Simulation summary

Ba$_2$AgAl (R3m) was studied in r2SCAN meta-GGA, where its density ρ equals 3.925 g/cc, its ⟨d$_{NN}$⟩ equals 3.121 Å, its cell length a equals 4.756 Å, its lattice parameter c equals 26.53 Å and its Ag-site bond length averaged over the 3 nearest neighbours equals 2.746 Å.
stannite-type CuMn2InSe4 (I-42m) (-1% uniaxial strain along [110]) was studied in DFT (PBEsol), where its magnetic moment equals 0.00 μ_B/atom.
Within LAK, Ti$_4$MoPt$_3$ (P4/mmm) (remark: doubtful: it includes the strain energy of another functional's geometry) is found to have an enthalpy of formation of -0.76 eV/atom.
Ca2Nb2O7 (C2/m) (-2% biaxial strain in the (001) plane) was studied in HSE06 hybrid DFT, where its calculated E$_g$ (direct) equals 5.777 eV.
PdPbF$_6$ (R-3m) was studied in DFT (PBEsol), where its electron effective mass m* equals 0.64 m_0.
Within AM05, AgRu (Pm-3m) is found to have a volume of 15.0 Å^3/atom.
RbHf$_2$Cl$_6$ (P-31m) was studied in HSE06 hybrid DFT, where its electronic density of states near the Fermi level (within about 0.2 eV) equals 0.733 states/eV per atom.
Within DFT-LDA, CrNi$_5$Cu$_2$ (I4/mmm) is found to have a calculated band gap of 0.00 eV.
MgCd$_6$S$_7$ (R3m) was studied in HSE06 hybrid DFT, where its calculated band gap equals 2.35 eV.
Within DFT (PBEsol), FePt5 (Cmmm) is found to have a density ρ of 19.61 g/cc, a ⟨d$_{NN}$⟩ of 2.694 Å, a cell length a of 3.862 Å, a lattice parameter b of 11.62 Å, a lattice parameter c of 3.893 Å and a Pt-site bond length averaged over the 12 nearest neighbours of 2.746 Å.
Within PET-OMat-S (machine-learned potential), Pd2Ag2Sn3 (Amm2) is found to have a lowest ω$_{opt}$(Γ) (< 0 if imaginary) of 23.67 cm⁻¹.
oxygen (C2/m) (under 4.5 GPa) was studied in r2SCAN meta-GGA (remark: doubtful), where its directionally averaged hole effective mass (harmonic mean) equals 2.077 m_0.
ScFe5 (P6/mmm) was studied in MACE-MPA-0 (machine-learned potential), where its volume equals 13.6 Å^3/atom.
Within HSE06 hybrid DFT, B13C2 (R-3m) is found to have an electronic density of states near the Fermi level (within about 0.4 eV) of 0.173 states/eV per atom.
Cu3SbS4 (P-43m) (-3% biaxial strain in the (110) plane) was studied in r2SCAN meta-GGA, where its volume equals 20.5 Å^3/atom. In experiments on unstrained Cu3SbS4 (I-42m), the volume is 19.55 Å³/atom (diffraction).
Within r2SCAN meta-GGA, zinc metagermanate (Pnma) is found to have a cell length a of 5.083 Å, a lattice parameter b of 7.324 Å, a lattice parameter c of 5.002 Å, a density ρ of 6.635 g/cc and a ⟨d$_{NN}$⟩ of 1.918 Å.